HSE06 run on β-cristobalite SiO2 (space group I-42d), +4.5% biaxial strain in the (100) plane (remark: doubtful) finished: volume = 17.2 Å³/atom; vs measured: unstrained SiO2 (P3221): volume = 12.56 Å³/atom (298 K, diffraction)
r2SCAN run on Ti3W3Ge2Si (space group P-62m) finished: volume = 15.4 Å³/atom
PBEsol run on SbAsO4 (space group I41/a) finished: volume = 12.1 Å³/atom; vs measured: SbAsO4 (P21/m): volume = 14.65 Å³/atom (diffraction)
PBEsol run on Cd3HgSTe3 (space group R3m) finished: volume = 31.8 Å³/atom
r2SCAN+D3(BJ) run on monoclinic Sb2Se2BrCl (space group Pm, #6) finished: volume = 29.1 Å³/atom
PBEsol run on orthorhombic AlAg (space group Pmma, #51) finished: volume = 16.1 Å³/atom; vs measured: AlAg (R-3m): volume = 17.18 Å³/atom (diffraction)
SOGGA run on rock-salt InN (space group Fm-3m), -2.4% biaxial strain in the (110) plane finished: volume = 12.1 Å³/atom; vs measured: unstrained InN (P63mc): volume = 15.39 Å³/atom (diffraction)
LDA run on rhombohedral AlIn3AsSb3 (space group R3m, #160) finished: volume = 30.8 Å³/atom
PBEsol run on tetragonal Rh2FeMn3 (space group P4/mmm, #123) finished: volume = 12.4 Å³/atom
HSE06 run on zircon-type scandium orthovanadate, P = 4 GPa finished: volume = 11.4 Å³/atom; vs measured: ScVO4 (I41/amd) at ambient pressure: volume = 11.79 Å³/atom (296 K, diffraction)
r2SCAN run on monoclinic Zn3MgTeSe3 (space group Pm, #6) finished: volume = 25.1 Å³/atom
LDA run on RbKZnSn (space group P21/m), +3.6% biaxial strain in the (001) plane finished: volume = 34.9 Å³/atom
r2SCAN run on orthorhombic Al6NiFe2Mn3 (space group Cmmm, #65) (remark: doubtful) finished: volume = 12.5 Å³/atom
PET-OMAD-S (machine-learned potential) run on tetragonal Zn3CaTe4 (space group P-4m2, #115) finished: volume = 31.2 Å³/atom
rev-vdW-DF2 run on SiSSe (space group Cmmm), at 8 GPa finished: volume = 19.6 Å³/atom
r2SCAN+D3(BJ) run on cubic ScLuLa6O2 (space group Fm-3m, #225), ε_biax = +1% in the (001) plane finished: volume = 27.1 Å³/atom
vdW-DF3-opt1 run on cubic Cu4PtLa (space group F-43m, #216) finished: volume = 15.0 Å³/atom
PET-OMat-S (machine-learned potential) run on tetragonal RhV (space group P4/mmm, #123) finished: volume = 13.7 Å³/atom; vs measured: volume = 13.58 Å³/atom (diffraction)
HSE06 run on Sc2Te3 (space group C2/c) finished: volume = 30.1 Å³/atom; vs measured: Sc2Te3 (Fddd): volume = 29.41 Å³/atom (298 K, diffraction)
r2SCANh+SOC run on rhombohedral Mg5Se4Te (space group R3m, #160) finished: volume = 27.6 Å³/atom
PBEsol run on orthorhombic Al4Cu2Ir (space group Cmmm, #65) finished: volume = 14.3 Å³/atom
HSE06 run on orthorhombic TaV2WC4 (space group Pmm2, #25) finished: volume = 9.7 Å³/atom
r2SCAN run on rhombohedral Ca3BaGe8 (space group R32, #155), -4.5% uniaxial deformation along [0001] finished: volume = 24.1 Å³/atom
r2SCAN run on Al3B2P3As2 (space group R3m), +0.75% biaxial strain in the (0001) plane finished: volume = 18.0 Å³/atom